Relaxed structures from a DFT study of interstitial Pd in Dy2O3 (Ia-3)

They can include metastable forms and reference structures, such as a clean host or a free molecule. Learned potentials proposed many of the starting structures, and made any amorphous part.

A periodic cell (Dy32O48Pd), relaxed in r2SCAN with forces of up to 0.11 eV/Å left:
81
Lattice="0 0 -10.5989 0 10.5989 0 10.5989 0 0" pbc="T T T"
Dy 7.971 7.615 -10.597
Dy 10.581 10.589 -10.581
O 3.81 1.357 -9.615
O 6.81 3.926 -9.593
O 1.512 6.663 -9.549
O 9.08 9.24 -9.522
O 9.544 1.492 -9.211
O 1.063 3.796 -9.234
O 6.366 6.794 -9.238
O 4.25 9.078 -9.242
O 6.673 1.031 -9.129
O 3.929 4.264 -9.132
O 9.262 6.359 -9.123
O 1.354 9.53 -9.127
Dy 5.296 2.652 -8.401
Dy 0.001 7.954 -8.287
Dy 2.326 5.288 -7.954
Dy 7.647 5.331 -7.979
Dy 2.963 10.566 -7.993
Dy 8.255 0.021 -7.906
Dy 0.03 2.635 -7.622
Dy 5.306 7.921 -7.629
O 1.341 1.012 -6.803
O 4.053 1.448 -6.803
O 6.431 3.956 -6.775
O 9.29 4.282 -6.802
O 3.945 6.319 -6.794
O 6.643 9.522 -6.764
O 1.061 6.796 -6.678
O 9.55 9.105 -6.669
O 6.819 6.686 -6.355
O 3.763 9.17 -6.386
O 9.141 1.392 -6.327
O 1.522 3.915 -6.345
Pd 5.685 2.218 -5.747
Dy 2.63 2.293 -5.285
Dy 8.116 3.064 -5.287
Dy 0.053 5.316 -5.298
Dy 5.333 5.308 -5.29
Dy 2.652 7.577 -5.3
Dy 7.974 8.273 -5.3
Dy 0.008 10.586 -5.298
Dy 5.206 10.363 -5.206
O 9.133 6.664 -4.258
O 1.52 9.215 -4.253
O 6.898 1.357 -4.173
O 3.8 3.927 -4.233
O 1.034 1.482 -3.916
O 9.641 3.841 -3.896
O 4.278 6.804 -3.929
O 6.382 9.042 -3.89
O 3.913 0.996 -3.753
O 6.718 4.284 -3.783
O 1.396 6.343 -3.796
O 9.248 9.535 -3.792
Dy 5.328 2.635 -2.965
Dy 0.019 7.945 -2.988
Dy 3.007 5.292 -2.648
Dy 8.325 5.306 -2.632
Dy 2.292 10.589 -2.625
Dy 7.642 10.577 -2.627
Dy 0.017 2.64 -2.285
Dy 5.314 7.92 -2.278
O 9.239 1.036 -1.484
O 1.392 4.251 -1.498
O 6.699 6.338 -1.485
O 3.926 9.525 -1.504
O 6.354 1.475 -1.358
O 4.275 3.802 -1.373
O 9.576 6.799 -1.368
O 1.034 9.095 -1.361
O 1.485 1.367 -1.023
O 9.129 3.921 -1.033
O 3.815 6.657 -1.041
O 6.803 9.209 -1.036
Dy 7.96 2.296 -0.007
Dy 2.658 2.99 -0.017
Dy 0.026 5.3 0.001
Dy 5.32 5.297 -0.012
Dy 2.648 8.272 -0.011
Dy 5.304 10.575 -0.014

A periodic cell (Dy32O48Pd, charge -1, atomic moments summing to 0.7 μB), relaxed in r2SCAN with forces of up to 0.25 eV/Å left:
81
Lattice="0 0 -10.5989 0 10.5989 0 10.5989 0 0" pbc="T T T"
Dy 2.584 3.005 -10.564
Dy 5.29 5.327 -10.596
Dy 7.952 7.634 -10.58
O 4.037 1.518 -9.806
O 6.829 3.982 -9.578
O 1.504 6.712 -9.559
O 9.123 9.257 -9.561
O 9.51 1.533 -9.247
O 0.97 3.932 -9.228
O 6.326 6.836 -9.216
O 4.216 9.224 -9.181
O 1.357 9.54 -9.179
O 6.718 1.064 -9.12
O 3.913 4.29 -9.113
O 9.233 6.398 -9.084
Dy 2.826 0.351 -8.392
Dy 5.344 2.694 -8.349
Dy 0.034 7.993 -8.266
Dy 8.309 0.013 -7.968
Dy 2.283 5.306 -7.96
Dy 7.618 5.34 -7.953
Dy 0.04 2.633 -7.675
Dy 5.258 7.987 -7.568
O 1.329 1.026 -6.783
O 4.277 1.575 -6.768
O 9.232 4.259 -6.825
O 3.909 6.288 -6.792
O 6.69 9.578 -6.836
O 6.375 3.827 -6.694
O 1.012 6.749 -6.666
O 9.54 9.115 -6.656
O 9.102 1.384 -6.353
O 1.493 3.914 -6.349
O 6.777 6.689 -6.346
Pd 2.511 10.048 -6.014
O 4.186 8.864 -5.8
Dy 5.357 0.055 -5.339
Dy 2.673 2.315 -5.319
Dy 7.959 3.007 -5.323
Dy 5.306 5.279 -5.309
Dy 10.576 5.269 -5.313
Dy 7.937 8.29 -5.303
Dy 10.519 0.014 -5.247
Dy 2.636 7.419 -5.217
O 6.84 1.397 -4.251
O 3.808 3.912 -4.258
O 9.091 6.666 -4.261
O 1.464 9.123 -4.135
O 1.048 1.503 -3.941
O 9.54 3.799 -3.937
O 4.284 6.68 -3.859
O 6.402 9.136 -3.915
O 3.973 1.081 -3.796
O 6.679 4.26 -3.812
O 1.34 6.257 -3.752
O 9.225 9.532 -3.778
Dy 5.315 2.66 -2.971
Dy 10.59 7.933 -2.961
Dy 7.633 0.015 -2.655
Dy 8.279 5.311 -2.651
Dy 2.344 10.594 -2.671
Dy 3.014 5.258 -2.611
Dy 0.019 2.674 -2.328
Dy 5.314 7.956 -2.348
O 9.253 1.088 -1.519
O 1.361 4.272 -1.472
O 6.67 6.359 -1.495
O 3.963 9.552 -1.505
O 6.39 1.501 -1.392
O 4.269 3.82 -1.367
O 9.515 6.82 -1.364
O 1.058 9.113 -1.362
O 1.528 1.392 -1.134
O 9.112 3.96 -1.061
O 6.84 9.223 -1.073
O 3.808 6.686 -1.036
Dy 0.042 0.074 0
Dy 7.964 2.344 -0.025
Dy 10.586 5.356 -0.005
Dy 2.663 8.308 -0.011
Dy 5.387 10.592 -0.023

A periodic cell (Dy32O48Pd, charge -1, atomic moments summing to 0.7 μB), relaxed in r2SCAN with forces of up to 0.24 eV/Å left:
81
Lattice="0 0 -10.5989 0 10.5989 0 10.5989 0 0" pbc="T T T"
Dy 2.622 2.988 -10.571
Dy 5.282 5.3 -10.568
Dy 2.638 8.266 -10.573
Dy 10.577 10.582 -10.561
Dy 10.592 5.292 -10.548
Dy 7.943 7.596 -10.547
O 3.772 1.33 -9.591
O 6.77 3.908 -9.614
O 1.518 6.641 -9.488
O 9.093 9.218 -9.501
O 9.534 1.49 -9.198
O 1.044 3.799 -9.176
O 6.332 6.785 -9.189
O 4.235 9.083 -9.208
O 6.675 0.98 -9.13
O 3.912 4.236 -9.091
O 9.227 6.33 -9.075
O 1.337 9.521 -9.078
Dy 5.295 2.592 -8.402
Dy 10.586 7.92 -8.24
Dy 7.617 5.256 -7.96
Dy 2.376 5.27 -7.85
Dy 2.959 10.565 -7.945
Dy 8.271 10.583 -7.905
Dy 10.575 2.65 -7.582
Dy 5.298 7.961 -7.594
O 6.624 3.562 -6.878
O 1.319 0.998 -6.768
O 4.19 1.399 -6.751
O 9.266 4.272 -6.767
O 3.966 6.42 -6.691
O 6.655 9.556 -6.746
O 1.059 6.779 -6.641
O 9.529 9.07 -6.625
O 6.861 6.671 -6.415
O 9.093 1.357 -6.305
O 1.471 3.888 -6.312
O 3.776 9.24 -6.321
Pd 4.869 3.387 -5.758
Dy 5.274 0.036 -5.282
Dy 2.517 2.23 -5.266
Dy 0.009 5.297 -5.266
Dy 2.611 7.64 -5.269
Dy 10.537 10.56 -5.262
Dy 7.972 2.97 -5.244
Dy 7.878 8.257 -5.183
Dy 5.495 5.728 -4.98
O 9.184 6.687 -4.255
O 6.804 1.373 -4.207
O 1.458 9.238 -4.216
O 3.645 3.938 -4.112
O 0.962 1.458 -3.872
O 9.566 3.826 -3.883
O 6.273 9.213 -3.884
O 3.875 1.028 -3.779
O 1.345 6.354 -3.753
O 4.098 6.903 -3.807
O 9.186 9.539 -3.753
O 6.691 4.227 -3.701
Dy 5.255 2.662 -2.957
Dy 10.587 7.944 -2.955
Dy 8.26 5.378 -2.652
Dy 7.58 0.012 -2.62
Dy 2.927 5.323 -2.576
Dy 2.288 10.581 -2.603
Dy 10.564 2.66 -2.263
Dy 5.367 7.917 -2.285
O 9.212 1.038 -1.464
O 3.913 9.536 -1.475
O 6.309 1.487 -1.352
O 1.341 4.251 -1.44
O 6.683 6.321 -1.363
O 4.224 3.803 -1.323
O 9.557 6.81 -1.324
O 1.033 9.095 -1.329
O 1.464 1.367 -1.009
O 9.095 3.935 -1.005
O 3.806 6.676 -0.993
O 6.806 9.214 -1.01
Dy 7.938 2.295 -0.002
Dy 5.279 10.563 -0.009

A periodic cell (Dy32O48Pd, charge -2), relaxed in r2SCAN with forces of up to 0.18 eV/Å left:
81
Lattice="0 0 -10.5989 0 10.5989 0 10.5989 0 0" pbc="T T T"
Dy 5.266 0.004 -10.574
Dy 7.951 2.277 -10.568
Dy 0.019 5.222 -10.591
Dy 7.97 7.562 -10.558
Dy 0.079 0.002 -10.49
Dy 2.67 8.245 -10.546
O 6.816 3.918 -9.565
O 3.77 1.361 -9.544
O 1.493 6.629 -9.54
O 9.114 9.214 -9.523
O 9.584 1.5 -9.205
O 1.093 3.775 -9.235
O 6.336 6.779 -9.213
O 4.24 9.093 -9.184
O 6.66 1.044 -9.063
O 3.944 4.236 -9.11
O 9.256 6.338 -9.11
O 1.383 9.48 -9.035
Dy 5.294 2.637 -8.223
Dy 10.593 7.93 -8.248
Dy 7.598 5.354 -7.971
Dy 8.29 0.007 -7.906
Dy 2.341 5.282 -7.949
Dy 2.965 10.585 -7.905
Dy 0.032 2.646 -7.595
Dy 5.316 7.963 -7.585
O 9.286 4.353 -6.863
O 1.339 1.028 -6.751
O 6.282 4.014 -6.799
O 3.932 6.36 -6.792
O 6.674 9.528 -6.787
O 4.128 1.463 -6.735
O 1.094 6.811 -6.673
O 9.56 9.11 -6.617
O 9.112 1.486 -6.498
O 1.554 3.918 -6.346
O 6.818 6.71 -6.312
O 3.811 9.223 -6.33
Dy 7.932 3.267 -5.38
Dy 5.318 0.007 -5.267
Dy 2.687 2.288 -5.277
Dy 0.057 5.317 -5.304
Dy 5.285 5.328 -5.292
Dy 2.669 7.624 -5.281
Dy 10.56 0.017 -5.182
Dy 7.973 8.301 -5.208
O 6.139 1.966 -5.075
Pd 8.079 0.927 -4.519
O 9.152 6.622 -4.268
O 3.836 3.911 -4.242
O 1.528 9.196 -4.18
O 1.14 1.48 -3.894
O 9.639 3.917 -3.927
O 4.248 6.796 -3.9
O 6.707 4.378 -3.802
O 1.453 6.279 -3.832
O 6.36 9.061 -3.831
O 3.953 0.985 -3.726
O 9.303 9.234 -3.573
Dy 5.432 2.579 -3.069
Dy 0.125 7.829 -2.897
Dy 3.022 5.229 -2.644
Dy 8.341 5.301 -2.64
Dy 2.326 10.579 -2.606
Dy 10.481 2.535 -2.395
Dy 5.292 7.929 -2.255
Dy 7.884 10.309 -2.31
O 1.364 4.213 -1.524
O 6.7 6.323 -1.468
O 6.385 1.401 -1.355
O 4.305 3.755 -1.39
O 3.91 9.516 -1.443
O 9.293 0.969 -1.292
O 9.59 6.734 -1.327
O 1.075 9.064 -1.287
O 1.499 1.352 -1.027
O 9.103 3.876 -1.039
O 3.799 6.619 -1.016
O 6.657 9.099 -0.83
Dy 2.667 2.967 -0.036
Dy 5.325 5.245 -0.011

A periodic cell (Dy32O48Pd, charge -2), relaxed in r2SCAN with forces of up to 0.12 eV/Å left:
81
Lattice="0 0 -10.5989 0 10.5989 0 10.5989 0 0" pbc="T T T"
Dy 7.948 7.559 -10.593
Dy 2.692 8.288 -10.586
Dy 5.345 10.553 -10.553
O 9.287 9.205 -9.877
O 6.784 3.87 -9.572
O 1.513 6.661 -9.595
O 3.817 1.338 -9.546
O 1.06 3.783 -9.253
O 9.201 6.018 -9.288
O 9.591 1.506 -9.233
O 6.015 6.608 -9.202
O 4.267 9.115 -9.182
O 6.716 1.031 -9.115
O 3.914 4.178 -9.094
O 1.428 9.572 -9.114
Dy 5.312 2.605 -8.288
Dy 0.012 7.951 -8.343
Dy 2.31 5.295 -7.981
Dy 7.55 5.285 -7.952
Dy 8.34 10.586 -7.95
Dy 2.992 0.001 -7.916
Pd 7.98 7.909 -7.923
Dy 10.582 2.686 -7.611
Dy 5.307 7.952 -7.556
O 1.385 1.119 -6.804
O 9.178 4.26 -6.784
O 3.875 6.329 -6.788
O 6.302 3.786 -6.662
O 1.037 6.782 -6.717
O 9.887 9.293 -6.701
O 4.237 1.514 -6.645
O 6.691 9.879 -6.61
O 1.479 3.961 -6.352
O 9.108 1.421 -6.329
O 3.79 9.234 -6.306
O 6.604 6.699 -6.013
Dy 0.012 0.076 -5.273
Dy 2.643 2.347 -5.296
Dy 7.916 2.987 -5.297
Dy 5.221 5.273 -5.286
Dy 10.547 5.348 -5.349
Dy 2.611 7.611 -5.314
Dy 7.945 8.343 -5.292
Dy 5.27 0.013 -5.223
O 9.112 6.716 -4.261
O 6.802 1.383 -4.18
O 3.756 3.918 -4.199
O 1.513 9.251 -4.239
O 9.544 3.817 -3.961
O 1.096 1.542 -3.917
O 4.181 6.804 -3.914
O 6.327 9.113 -3.872
O 3.915 1.101 -3.756
O 6.645 4.238 -3.785
O 1.336 6.349 -3.82
O 9.236 9.593 -3.788
Dy 5.296 2.646 -2.953
Dy 0.003 7.979 -2.989
Dy 2.952 5.296 -2.653
Dy 8.285 5.314 -2.688
Dy 2.344 0.003 -2.647
Dy 7.611 10.584 -2.609
Dy 0.001 2.655 -2.346
Dy 5.296 7.917 -2.308
O 9.252 1.061 -1.514
O 1.381 4.2 -1.542
O 6.662 6.306 -1.507
O 3.961 9.548 -1.482
O 4.2 3.757 -1.382
O 9.566 6.789 -1.422
O 1.117 9.093 -1.384
O 6.352 1.483 -1.339
O 1.541 1.382 -1.1
O 9.093 3.914 -1.116
O 3.786 6.646 -1.06
O 6.784 9.182 -1.034
Dy 0.026 5.285 -0.075
Dy 0.076 0.028 -0.014
Dy 7.981 2.306 -0.001
Dy 2.653 2.953 -0.004
Dy 5.284 5.223 -0.027

A periodic cell (Dy32O48Pd), relaxed in r2SCAN:
81
Lattice="0 0 -10.5989 0 10.5989 0 10.5989 0 0" pbc="T T T"
Dy 8.082 2.235 -10.593
Dy 2.627 2.974 -10.576
Dy 0.015 5.306 -10.591
Dy 7.994 7.64 -10.591
Dy 0.037 10.586 -10.593
Dy 5.166 5.686 -10.367
O 3.797 1.357 -9.533
O 6.944 3.956 -9.464
O 1.53 6.681 -9.54
O 9.138 9.24 -9.54
O 9.623 1.466 -9.198
O 1.03 3.815 -9.203
O 4.277 9.062 -9.232
O 6.71 1.028 -9.101
O 9.274 6.366 -9.08
O 6.451 6.907 -9.129
O 1.399 9.556 -9.101
O 3.908 4.307 -9.047
Dy 5.333 2.668 -8.289
Dy 0.027 7.955 -8.275
Dy 3.012 -0.001 -7.947
Dy 2.278 5.303 -7.908
Dy 7.675 5.332 -7.906
Dy 8.321 10.595 -7.928
Dy 0.013 2.651 -7.583
Dy 5.323 7.994 -7.547
O 1.391 1.033 -6.801
O 9.25 4.259 -6.765
O 3.931 6.371 -6.812
O 6.707 9.564 -6.778
O 4.284 1.496 -6.686
O 6.366 3.818 -6.668
O 9.576 9.1 -6.659
O 1.035 6.799 -6.642
O 9.129 1.374 -6.33
O 1.478 3.922 -6.313
O 6.809 6.687 -6.314
O 3.812 9.235 -6.332
Dy 2.657 2.293 -5.326
Dy 7.969 3.003 -5.3
Dy 5.307 5.313 -5.321
Dy 10.584 5.298 -5.256
Dy 2.653 7.611 -5.292
Dy 7.977 8.279 -5.282
Dy 0.021 10.594 -5.289
Dy 5.322 10.593 -5.318
O 6.825 1.352 -4.304
O 3.819 3.924 -4.35
O 9.08 6.651 -4.204
O 1.509 9.223 -4.243
O 3.923 1.003 -3.859
O 1.058 1.501 -3.928
O 9.539 3.807 -3.892
O 4.257 6.796 -3.934
O 6.362 9.095 -3.932
O 6.672 4.265 -3.834
O 1.374 6.342 -3.805
O 9.26 9.535 -3.806
Dy 5.302 2.612 -3.134
Dy 0.004 7.93 -2.979
Dy 2.32 0.013 -2.655
Dy 2.983 5.272 -2.692
Dy 7.633 10.572 -2.667
Dy 8.228 5.272 -2.576
Dy 0.021 2.662 -2.307
Dy 5.301 7.969 -2.331
O 3.994 3.595 -1.597
O 9.267 1.017 -1.499
O 6.377 1.378 -1.461
O 1.346 4.283 -1.494
O 3.935 9.563 -1.495
O 6.627 6.406 -1.413
O 9.55 6.787 -1.361
O 1.048 9.105 -1.377
O 3.74 6.687 -1.088
O 1.502 1.37 -1.035
O 9.143 3.905 -1.02
O 6.815 9.226 -1.046
Pd 5.734 3.368 -0.49
Dy 5.32 0 0.001
Dy 2.632 8.319 -0.007

A periodic cell (Dy32O48Pd, charge -1, atomic moments summing to 0.9 μB), relaxed in r2SCAN with forces of up to 0.15 eV/Å left:
81
Lattice="0 0 -10.5989 0 10.5989 0 10.5989 0 0" pbc="T T T"
Dy 7.939 2.319 -10.586
Dy 0.049 0.07 -10.542
O 3.881 1.384 -9.725
O 6.782 3.938 -9.572
O 1.492 6.685 -9.558
O 9.118 9.263 -9.554
O 9.514 1.511 -9.188
O 0.874 3.906 -9.228
O 3.934 4.457 -9.25
O 6.355 6.82 -9.249
O 4.278 9.073 -9.238
O 6.661 1.052 -9.096
O 9.208 6.378 -9.1
O 1.402 9.536 -9.098
Pd 2.335 2.344 -8.266
Dy 5.222 2.689 -8.302
Dy 0.004 7.959 -8.294
Dy 7.577 5.309 -7.974
Dy 2.289 5.239 -7.923
Dy 3.055 10.481 -7.926
Dy 8.261 10.596 -7.939
Dy 5.3 7.906 -7.605
Dy 10.469 2.68 -7.532
O 9.144 4.299 -6.767
O 3.896 6.335 -6.792
O 6.665 9.512 -6.799
O 1.355 0.902 -6.706
O 4.437 1.358 -6.657
O 6.315 3.815 -6.693
O 1.017 6.801 -6.673
O 9.541 9.1 -6.664
O 9.052 1.37 -6.311
O 6.785 6.662 -6.347
O 3.821 9.164 -6.309
O 1.339 3.955 -6.155
Dy 2.668 2.31 -5.37
Dy 10.578 0.001 -5.264
Dy 7.891 3.005 -5.291
Dy 5.264 5.283 -5.329
Dy 10.532 5.342 -5.28
Dy 2.616 7.596 -5.3
Dy 7.945 8.284 -5.295
Dy 5.31 10.553 -5.266
O 3.798 3.918 -4.276
O 6.797 1.362 -4.236
O 9.06 6.703 -4.205
O 1.489 9.229 -4.234
O 1.033 1.513 -3.927
O 9.492 3.813 -3.923
O 4.242 6.801 -3.947
O 6.383 9.08 -3.907
O 3.917 1.04 -3.809
O 6.641 4.265 -3.808
O 1.341 6.374 -3.792
O 9.219 9.55 -3.779
Dy 5.292 2.638 -3.012
Dy 10.586 7.976 -2.961
Dy 2.297 0.024 -2.652
Dy 2.983 5.32 -2.699
Dy 7.628 0.009 -2.635
Dy 8.263 5.316 -2.643
Dy 10.575 2.67 -2.332
Dy 5.293 7.966 -2.327
O 9.241 1.057 -1.47
O 1.346 4.3 -1.541
O 6.682 6.405 -1.529
O 3.926 9.561 -1.51
O 6.357 1.509 -1.38
O 4.281 3.844 -1.447
O 9.529 6.831 -1.371
O 1.036 9.14 -1.349
O 1.49 1.423 -1.076
O 3.792 6.687 -1.095
O 6.809 9.24 -1.062
O 9.081 3.946 -1.048
Dy 2.662 3.08 -0.128
Dy 5.323 5.33 -0.056
Dy 5.324 0.001 -0.01
Dy 10.58 5.346 -0.011
Dy 7.956 7.649 -0.005
Dy 2.649 8.28 -0.015

A periodic cell (Dy32O48Pd, charge -1, atomic moments summing to 0.6 μB), relaxed in r2SCAN with forces of up to 0.20 eV/Å left:
81
Lattice="0 0 -10.5989 0 10.5989 0 10.5989 0 0" pbc="T T T"
Dy 0.028 0.001 -10.588
Dy 7.974 2.298 -10.595
Dy 0.007 5.324 -10.566
Dy 5.367 5.285 -10.55
Dy 7.949 7.63 -10.576
Dy 5.303 10.585 -10.591
Dy 2.672 2.946 -10.53
O 3.844 1.343 -9.522
O 6.84 3.907 -9.524
O 1.516 6.665 -9.529
O 9.113 9.241 -9.547
O 9.576 1.502 -9.22
O 1.088 3.801 -9.157
O 6.359 6.781 -9.21
O 4.26 9.084 -9.245
O 6.688 1.028 -9.098
O 3.972 4.231 -9.083
O 9.232 6.377 -9.074
O 1.399 9.547 -9.108
Dy 5.328 2.635 -8.27
Dy 0.026 7.954 -8.292
Dy 8.315 0.001 -7.948
Dy 2.338 5.3 -7.945
Dy 7.644 5.301 -7.948
Dy 3.001 10.598 -7.948
Dy 0.023 2.649 -7.602
Dy 5.325 7.967 -7.627
O 1.397 1.054 -6.79
O 9.227 4.227 -6.821
O 3.968 6.372 -6.81
O 6.687 9.571 -6.799
O 4.261 1.516 -6.653
O 6.354 3.822 -6.686
O 1.087 6.798 -6.738
O 9.577 9.101 -6.674
O 1.513 3.935 -6.362
O 6.836 6.694 -6.37
O 3.843 9.257 -6.371
O 9.111 1.36 -6.348
Dy 2.668 7.658 -5.363
Dy 0.027 0.005 -5.305
Dy 5.302 0.015 -5.304
Dy 7.944 2.969 -5.321
Dy 0 5.278 -5.324
Dy 5.361 5.316 -5.343
Dy 7.972 8.303 -5.301
Dy 2.637 2.366 -5.247
O 6.803 1.366 -4.254
O 3.947 3.913 -4.311
O 9.07 6.675 -4.264
O 1.538 9.293 -4.28
O 1.293 6.618 -4.075
O 1.052 1.463 -3.922
O 9.438 3.717 -3.95
O 4.305 6.822 -3.942
O 6.362 9.118 -3.93
O 3.952 1.058 -3.794
O 6.67 4.275 -3.807
O 9.227 9.594 -3.82
Dy 5.354 2.631 -3.003
Dy 10.595 8.01 -2.959
Dy 2.335 0.004 -2.647
Dy 7.622 0.003 -2.648
Pd 0.893 5.308 -2.647
Dy 3.349 5.303 -2.64
Dy 8.306 5.296 -2.648
Dy 10.593 2.599 -2.337
Dy 5.355 7.972 -2.291
O 9.229 1.009 -1.475
O 6.676 6.327 -1.49
O 3.951 9.547 -1.504
O 6.36 1.484 -1.366
O 1.047 9.15 -1.376
O 4.31 3.779 -1.348
O 9.446 6.87 -1.35
O 1.307 3.989 -1.23
O 1.539 1.314 -1.016
O 9.076 3.924 -1.031
O 3.958 6.69 -0.979
O 6.809 9.235 -1.044
Dy 2.633 8.23 -0.057

A periodic cell (Dy32O48Pd, charge -2), relaxed in r2SCAN with forces of up to 0.14 eV/Å left:
81
Lattice="0 0 -10.5989 0 10.5989 0 10.5989 0 0" pbc="T T T"
Dy 2.708 2.987 -10.562
Dy 0.001 5.268 -10.597
Dy 0.008 10.573 -10.554
O 3.884 1.344 -9.602
O 6.829 3.883 -9.592
O 1.502 6.656 -9.581
O 9.104 9.21 -9.586
O 6.739 0.9 -9.349
O 6.35 6.795 -9.28
O 4.277 9.076 -9.285
O 9.55 1.488 -9.151
O 1.067 3.798 -9.226
O 3.94 4.274 -9.129
O 9.226 6.345 -9.144
O 1.392 9.507 -9.106
Dy 5.443 2.502 -8.255
Dy 10.583 7.936 -8.339
Dy 2.346 5.299 -7.974
Dy 7.573 5.319 -7.985
Dy 3.023 10.59 -8.005
Dy 8.171 0.072 -7.883
Dy 0.032 2.667 -7.609
Dy 5.29 7.924 -7.648
O 1.38 0.977 -6.872
O 9.175 4.274 -6.863
O 6.695 9.366 -6.867
O 6.809 1.445 -6.816
O 6.126 4.052 -6.821
O 3.91 6.365 -6.802
O 4.106 1.522 -6.733
O 1.049 6.846 -6.687
O 9.538 9.1 -6.725
O 1.535 3.957 -6.393
O 3.819 9.24 -6.402
O 6.799 6.662 -6.341
Dy 5.464 0.147 -5.5
Dy 7.577 2.931 -5.495
Dy 0.212 10.284 -5.413
Dy 2.641 2.303 -5.307
Dy 5.271 5.349 -5.305
Dy 10.578 5.279 -5.333
Dy 2.692 7.605 -5.316
Dy 7.963 8.258 -5.318
Pd 9.879 2.002 -5.004
O 3.784 3.934 -4.257
O 9.109 6.64 -4.271
O 6.73 1.409 -4.138
O 1.632 9.147 -4.136
O 6.404 9.135 -3.997
O 3.971 1.034 -3.853
O 4.25 6.816 -3.928
O 1.219 1.461 -3.817
O 9.775 3.962 -3.776
O 6.648 4.263 -3.841
O 1.401 6.313 -3.842
O 9.329 9.419 -3.819
Dy 5.277 2.627 -2.989
Dy 0.047 7.884 -2.958
Dy 7.72 0.029 -2.763
Dy 2.992 5.289 -2.652
Dy 8.321 5.252 -2.684
Dy 2.379 10.592 -2.629
Dy 5.357 7.957 -2.373
Dy 0.061 2.618 -2.249
O 9.278 1.01 -1.457
O 1.42 4.252 -1.453
O 6.689 6.332 -1.531
O 3.962 9.486 -1.536
O 6.372 1.494 -1.422
O 4.26 3.794 -1.371
O 9.569 6.751 -1.382
O 1.056 9.082 -1.341
O 6.857 9.218 -1.153
O 3.835 6.653 -1.065
O 1.543 1.344 -0.966
O 9.133 3.898 -1.028
Dy 5.342 10.568 -0.104
Dy 7.967 2.258 -0.034
Dy 5.322 5.261 -0.014
Dy 7.961 7.617 -0.043
Dy 2.678 8.257 -0.023

A periodic cell (Dy32O48Pd, charge -1, atomic moments summing to 0.8 μB), relaxed in r2SCAN with forces of up to 0.11 eV/Å left:
81
Lattice="0 0 -10.5989 0 10.5989 0 10.5989 0 0" pbc="T T T"
Dy 2.72 2.983 -10.568
Dy 0.013 10.571 -10.565
O 3.874 1.345 -9.588
O 6.831 3.879 -9.579
O 1.499 6.658 -9.573
O 9.103 9.205 -9.601
O 6.719 0.895 -9.357
O 6.351 6.784 -9.271
O 4.264 9.077 -9.282
O 1.07 3.796 -9.234
O 9.541 1.478 -9.139
O 3.944 4.263 -9.121
O 9.23 6.337 -9.128
O 1.387 9.514 -9.108
Dy 10.584 7.942 -8.335
Dy 5.46 2.496 -8.244
Dy 8.148 0.023 -7.958
Dy 2.352 5.301 -7.973
Dy 7.576 5.315 -7.986
Dy 3.018 10.586 -7.997
Dy 0.062 2.69 -7.657
Dy 5.281 7.919 -7.651
O 1.356 0.994 -6.864
O 6.689 9.362 -6.877
O 6.909 1.446 -6.806
O 6.142 4.031 -6.787
O 9.172 4.216 -6.848
O 3.908 6.361 -6.802
O 4.134 1.514 -6.724
O 1.04 6.852 -6.68
O 9.538 9.143 -6.723
O 1.531 3.958 -6.39
O 3.82 9.242 -6.393
O 6.802 6.657 -6.343
Dy 5.492 0.147 -5.499
Dy 7.598 2.981 -5.479
Dy 0.222 10.287 -5.371
Dy 2.664 2.304 -5.313
Dy 10.588 5.295 -5.331
Dy 5.264 5.356 -5.3
Dy 2.7 7.599 -5.317
Dy 7.955 8.259 -5.324
Pd 9.943 2.059 -4.993
O 3.783 3.933 -4.256
O 9.11 6.653 -4.271
O 1.616 9.144 -4.162
O 6.783 1.407 -4.132
O 6.406 9.133 -3.994
O 3.973 1.04 -3.854
O 1.174 1.424 -3.867
O 4.244 6.814 -3.923
O 9.719 3.94 -3.808
O 6.645 4.264 -3.847
O 1.386 6.313 -3.834
O 9.323 9.468 -3.835
Dy 5.285 2.626 -2.99
Dy 0.032 7.889 -2.96
Dy 7.691 0.007 -2.716
Dy 2.993 5.29 -2.65
Dy 8.312 5.265 -2.678
Dy 2.382 10.588 -2.634
Dy 5.35 7.949 -2.368
Dy 0.059 2.633 -2.235
O 9.277 1.02 -1.463
O 1.415 4.252 -1.456
O 6.686 6.324 -1.529
O 3.948 9.481 -1.546
O 6.365 1.49 -1.418
O 4.265 3.79 -1.375
O 9.565 6.755 -1.381
O 1.054 9.088 -1.355
O 3.834 6.649 -1.059
O 6.837 9.207 -1.131
O 1.544 1.348 -0.995
O 9.136 3.898 -1.035
Dy 5.311 10.569 -0.106
Dy 7.959 2.261 -0.035
Dy 0.003 5.282 -0.003
Dy 5.319 5.258 -0.009
Dy 7.952 7.605 -0.037
Dy 2.671 8.254 -0.025
